Simulation summary

Task: estimate the PBE result for fcc gold.
Answer: cell volume per atom 18 A^3/atom
In experiments on it, the volume is 16.96 Å³/atom (diffraction).

Q: What does MACE-MPA-0 (machine-learned potential) give for AgCo (No. 166)?
A: The cell volume per atom is 15 A^3/atom.

Task: estimate the PBEsol result for permingeatite (Cu$_3$SbSe$_4$) ((001) biaxial strain, ε = +1%).
Answer: cell volume per atom 22 A^3/atom
Measurements on unstrained Cu3SbSe4 (I-42m) find a volume of 22.59 Å³/atom (diffraction).

Task: estimate the PBEsol result for AlIn$_2$BN$_4$ (No. 6).
Answer: cell volume per atom 11 A^3/atom